With PBE, we obtain for Zr3Te4 (R-3m) (remark: doubtful: it includes the strain energy of another functional's geometry) an E_f of -0.64 eV atom⁻¹.
With SevenNet-0 (machine-learned potential), we obtain for neodymium oxide (P-3m1) an E_f of -3.37 eV atom⁻¹. In the lab, Nd2O3 (P-3m1) shows a formation enthalpy of -1808 kJ/mol (powder, 298 K, solution calorimetry).
With vdW-DF2, we obtain for Mg3S2Se (Cm) an E_f of -1.69 eV atom⁻¹.
Calculations on magnesium niobate (P42/mnm) with PBEsol yield an E_f of -2.82 eV atom⁻¹. In experiments on MgNb2O6 (Pbcn), the formation enthalpy is -2576 kJ/mol, or -2.966 eV/atom (powder, DSC heat of reaction of MgO with Nb2O5).
Calculations on CsBaBr3 (Pnma) with LDA (remark: doubtful: it includes the strain energy of another functional's geometry) yield an E_f of -2.32 eV atom⁻¹.
With PET-OMat-S (machine-learned potential), we obtain for W2MoReS8 (P-6m2) (remark: doubtful: it includes the strain energy of another functional's geometry) an E_f of -0.68 eV atom⁻¹.
Calculations on germanium dioxide (P6422) with MACE-MPA-0+D3(BJ) (machine-learned potential) yield an E_f of -1.75 eV atom⁻¹. When GeO2 (phase not stated) is measured, the formation enthalpy is -535 kJ/mol, or -1.85 eV/atom.
With PBE, we obtain for MgMn3F8 (Immm) an E_f of -2.66 eV atom⁻¹.
With PBEsol, we obtain for AgInW2O8 (P2) an E_f of -1.83 eV atom⁻¹.
Calculations on Ag3SI (R32) with PBEsol (remark: doubtful: it includes the strain energy of another functional's geometry) yield an E_f of -0.09 eV atom⁻¹.
With PBE+U, we obtain for Sr2ScNiO5 (Ima2) an E_f of -2.78 eV atom⁻¹.
Calculations on Ca2SbNbO6 (P4/mmm) with BLYP yield an E_f of -2.36 eV atom⁻¹.
Calculations on Pt4GeSi3 (P21) with optB88-vdW yield an E_f of -0.52 eV atom⁻¹.
Calculations on Pb3SnTi2O9 (P4/mmm) with r2SCAN (remark: doubtful: it includes the strain energy of another functional's geometry) yield an E_f of -2.26 eV atom⁻¹.
With r2SCAN, we obtain for MgHg2ZnO4 (Pmmm) an E_f of -1.03 eV atom⁻¹.
Calculations on HfSi3C2Ge2 (P3m1) with rev-vdW-DF2 yield an E_f of 0.09 eV atom⁻¹.
Calculations on ZrPtS2Se2 (P-3m1) with PBE+D3(BJ) yield an E_f of -0.89 eV atom⁻¹.
With PBE, we obtain for YSc7N8 (Cmmm) (remark: doubtful: it includes the strain energy of another functional's geometry) an E_f of -2.13 eV atom⁻¹.
With revPBE, we obtain for copper(I) telluride (Cmcm) (remark: doubtful: it includes the strain energy of another functional's geometry) an E_f of 0.08 eV atom⁻¹. When Cu2Te (phase not stated) is measured, the formation enthalpy is -10 kcal/mol (298 K).
With SevenNet-l3i5 (machine-learned potential), we obtain for HfZrGe2O8 (C222) an E_f of -2.41 eV atom⁻¹.
With SevenNet-0 (machine-learned potential), we obtain for CoRuCu4 (P4/mmm) (remark: doubtful: it relaxed to a cell whose proportions differ from the given one's by over 8%) an E_f of 0.70 eV atom⁻¹.
With PBE, we obtain for La5CrSn3 (P63/mcm) an E_f of -0.45 eV atom⁻¹.
Calculations on Ga2PAs (Pmn21) with r2SCAN yield an E_f of -0.49 eV atom⁻¹.
Calculations on Sn3SSe2 (I4/mmm) with PBEsol yield an E_f of -0.44 eV atom⁻¹.